compound, space group, theory, result, expt.
TlInBr2, No. 225, r2SCAN+rVV10, lowest optical phonon frequency 27 cm⁻¹; maximum zone-center phonon frequency with LO-TO splitting 117 cm⁻¹, -
Li2CaPH, No. 123, r²SCAN, volumetric mass density 1.89 g/cm3; cohesion energy 2.97 eV per atom, -
HfOF2, No. 123, HSE, calculated smallest valence-to-conduction band separation at the same k-point 5.60 eV; volumetric mass density 5.66 g/cm3, -
CuPtTe3, No. 160, optB86b-vdW, ΔHf -0.21 eV per atom, -
TlPtSe, No. 198, r²SCAN, calculated VBM–CBM gap 0.00 eV, -
LaTh2, I4/mmm, GGA-PBEsol, Allen–Dynes logarithmic average frequency 8.1 meV; clean-limit London penetration depth 46 nm; superconducting coherence length in the clean limit 43 nm; Fermi-surface variation of the superconducting energy gap Δ 27 %; λ⟨ω²⟩ 88 meV², -
CsSbO2, No. 81, r²SCAN, mean atomic volume 25.8 Å³/atom, -
LiMgAgZn, No. 216, r²SCAN, net magnetic moment μ 0.00 μB per atom, -
Ca2InS2I3, No. 12, r2SCAN+rVV10, calculated VBM–CBM gap 2.40 eV, -
Cr4Se3S3, No. 146, r²SCAN, electron effective mass m* 2.76 m0, -
NaCuS, No. 63, r2SCAN+rVV10 with independent particles and HSE06's gap, ion-clamped dielectric constant within the independent-particle approximation (IPA) 5.04; Vd 11.1; polarization anisotropy of the absorption onset 0.20 eV; maximum theoretical power conversion efficiency (PCE) of a solar absorber layer 500 nm thick 1.4 %; absorption coefficient at 589 nm 0.00 per μm, -
ZnAs2, No. 33, r²SCAN, mean atomic volume 23.3 Å³/atom, ZnAs2 (P21/c): volume = 23.29 Å³/atom (diffraction)